DFT results

Ba2HfO4 (space group Pbam) by r2SCAN+rVV10 -> V/N 16.6 Å3/atom
NiGe (space group P6_3/mmc), using the NiSn cell parameters by PBEsol -> net magnetic moment μ 0.00 Bohr magnetons per atom
SrLa2AlC (space group P4/mmm) by OFR2 -> electronic density of states near the Fermi level (within about 0.2 eV) 1.165 states/eV per atom
Zn5OSe4 (space group I-4m2) by PBEsol (remark: doubtful) -> static k value 12.3
Ta (space group Im-3m), uniaxial [001] strain of -1% by HSE06 -> calculated electronic band gap 0.00 eV [observed: unstrained Ta (Im-3m): band gap = 0 eV (a metal, no gap)]
Ga4NP2Sb (space group R3m) by HSE06 -> calculated electronic band gap 0.00 eV
AlCoF6 (space group R-3) by MACE-MPA-0 (machine-learned potential) -> isotropic shear modulus μ (Hill approximation) 45.82 GPa, isotropic Young's modulus in the Voigt–Reuss–Hill (VRH) scheme 102.6 GPa, elastic stiffness coefficient c11 98.60 GPa, elastic stiffness coefficient c12 -0.31 GPa, elastic stiffness coefficient c13 27.92 GPa, elastic stiffness coefficient c33 102.0 GPa
Ti6Ga2P (space group P-62m) by r2SCAN -> formation energy from the elements -0.73 eV/atom
LiNbOsSi (space group F-43m) by SevenNet-l3i5+D3(BJ) (machine-learned potential) -> isotropic shear modulus μ (Hill approximation) 22.71 GPa, isotropic Young's modulus in the Voigt–Reuss–Hill (VRH) scheme 66.80 GPa, elastic stiffness coefficient c11 388.9 GPa, elastic stiffness coefficient c12 380.1 GPa, elastic stiffness coefficient c44 56.35 GPa, VRH Poisson's ratio 0.471
Ga3PSb2 (space group P3m1), pressure: 0.5 GPa by SevenNet-l3i5 (machine-learned potential) -> V/N 25.8 Å3/atom
PbHfO3 (space group R3m), pressure: 10 GPa by SCAN -> calculated min. direct gap 3.244 eV [observed: PbHfO3 (perovskite, Pbam) at ambient pressure: band gap = 3.4 eV (optical measurement)]
Ni2Al (space group Cmc2_1) by PBEsol -> calculated electronic band gap 0.00 eV